Simulation summary

## β-Sn3N4 (P63/m)
DFT-PBE results
mass density: 5.699 g/cm^3
average nearest-neighbour interatomic distance: 2.052 Å
a-axis length: 8.938 Å
c: 3.472 Å
avg. NN distance at the Sn site (4 neighbors): 2.059 Å
observed: Sn3N4 (γ, spinel, Fd-3m): density 7.42 g/cm³

## 1T-platinum(IV) selenide, uniaxial [1-100] strain of +1.2%
r2SCAN+D3(BJ)-ATM results
remark: doubtful: it relaxed to a cell whose proportions differ from the given one's by over 8%
theoretical band gap Eg: 0.00 eV
observed: PtSe2 (1T, P-3m1): band gap 0.62 eV (film, bilayer, scanning tunneling spectroscopy)

## rocksalt argentous fluoride, under biaxial strain of -0.5% in the (110) plane
DFT-PBEsol results
mass density: 7.248 g/cm^3
average nearest-neighbour interatomic distance: 2.428 Å
shortest bond length from F to its first coordination sphere: 2.428 Å
longest F bond length in the first coordination shell: 2.447 Å
(110) out-of-plane strain: 1.071 %
observed: unstrained AgF (rock salt (B1), Fm-3m): density 7.076 g/cm³

## Cu6GaBi (Pmm2)
DFT-PBE results
volume: 14.7 A^3/atom

## CdZnSSe (Pmm2)
DFT-PBE results
θD from elastic constants: 242.3 K

## rocksalt lithium bromide (Fm-3m), under 6 GPa
PBE+D4 results
theoretical direct gap Eg,dir: 5.808 eV
observed: LiBr (NaCl structure, Fm-3m) at ambient pressure: band gap 7.95 eV

## Y3ScIn2N6 (Pmmm), under biaxial strain of +3% in the (001) plane
DFT-r2SCAN results
remark: doubtful
E_strain: 26.63 meV atom⁻¹

## α-cristobalite silicon(IV) oxide (P41212)
DFT-PBE results
volume: 15.4 A^3/atom
observed: volume 14.11 Å³/atom (10 K, diffraction)

## cubic Laves phase HfW2, uniaxial [111] strain of +3%
LDA+SOC results
average DOS within approximately ±0.2 eV of the Fermi level: 0.495 states/eV per atom

## TaVC2 (P4/mmm)
SevenNet-0 (machine-learned potential) results
remark: without LO-TO splitting
highest Γ-point phonon frequency: 576 cm^-1

## GaAl (Aem2)
DFT-PBE results
formation enthalpy: 0.06 eV/atom

## B1 magnesium monosulfide, under biaxial strain of +2% in the (001) plane
DFT-PBEsol results
theoretical direct gap Eg,dir: 3.426 eV